## α-domeykite (copper(I) arsenide)
hybrid DFT (HSE06) results
computed Eg: 0.0 eV

## KAgZnBr4 [P21/m]
hybrid DFT (HSE06) results
computed Eg: 4.0 eV

## NaCmTe2 [R-3m]
r2SCAN+rVV10 results
computed Eg: 1.6 eV

## ZrGaCuTe3 [P2_1/m]
hybrid DFT (HSE06) results
computed Eg: 0.2 eV

## InK3Rb2I6 [C2/m]
r2SCAN+rVV10 results
computed Eg: 3.3 eV

## C12H12CoN4O4 [C2/c]
hybrid DFT (HSE06) results
computed Eg: 3.7 eV

## Pt2Rh3Co3 [Pmmm]
DFT (r2SCAN) results
computed Eg: 0.0 eV

## C2H6N6O2 [Cc]
r2SCAN+rVV10 results
computed Eg: 3.2 eV

## Sr2CoIrO6 [P-1]
hybrid DFT (HSE06) results
computed Eg: 1.3 eV

## LuIO3F2 [C2]
hybrid DFT (HSE06) results
computed Eg: 5.4 eV

## NpY3Cs4Se8 [R-3m]
hybrid DFT (HSE06) results
computed Eg: 1.8 eV

## PdMnGe [Pnma]
DFT (r2SCAN) results
computed Eg: 0.0 eV

## Fr2PdH4 [P42/mnm]
hybrid DFT (HSE06) results
computed Eg: 4.2 eV

## CoMgK2F6 [P4/mmm]
hybrid DFT (HSE06) results
computed Eg: 5.1 eV

## V2O3 (divanadium trioxide) [P1]
hybrid DFT (HSE06) results
computed Eg: 2.9 eV
experiment: V2O3 (monoclinic, antiferromagnetic insulator, C2/c): band gap = 0.75 eV (single crystal, optical conductivity)

## In2AuHf3 [P4/mmm]
DFT (r2SCAN) results
computed Eg: 0.0 eV

## RbFeBP2O9H [P2_1/c]
hybrid DFT (HSE06) results
computed Eg: 4.2 eV

## SnNbScC [P-6m2]
hybrid DFT (HSE06) results
computed Eg: 0.0 eV

## Pd3PtSe8 [R-3m]
hybrid DFT (HSE06) results
computed Eg: 0.0 eV

## KTlCl4 [I41/a]
GW (G₀W₀@r2SCAN) results
computed Eg: 5.0 eV

## CS2 (carbon bisulfide) [Cmce]
hybrid DFT (HSE06) results
computed Eg: 3.9 eV

## FrMnSe2 [C2/c]
hybrid DFT (HSE06) results
computed Eg: 1.1 eV

## Sn2CdBeP4 [I-4]
GW (G₀W₀@r2SCAN) results
computed Eg: 1.6 eV

## NiPd3Se4 [P42/m]
hybrid DFT (HSE06) results
computed Eg: 0.4 eV

## NpBiBr6 [C2/m]
hybrid DFT (HSE06) results
computed Eg: 2.6 eV

## KInBr3 [P-3]
hybrid DFT (HSE06) results
computed Eg: 3.3 eV

## BiNaKRb [P6_3mc]
hybrid DFT (HSE06) results
computed Eg: 0.4 eV

## AcCeRb2S4 [P2/m]
hybrid DFT (HSE06) results
computed Eg: 3.2 eV

## SiO2 (silicon(IV) oxide) [P2_1/c]
DFT (r2SCAN) results
computed Eg: 6.4 eV
experiment: SiO2 (phase not stated): band gap = 9.0 eV (indirect)

## alpha-sodium tetrahydroaluminate
GW (G₀W₀@r2SCAN) results
computed Eg: 7.5 eV

## WTaSe4 [Pm]
hybrid DFT (HSE06) results
computed Eg: 0.4 eV

## CrCa3N4 [Pnma]
hybrid DFT (HSE06) results
computed Eg: 2.5 eV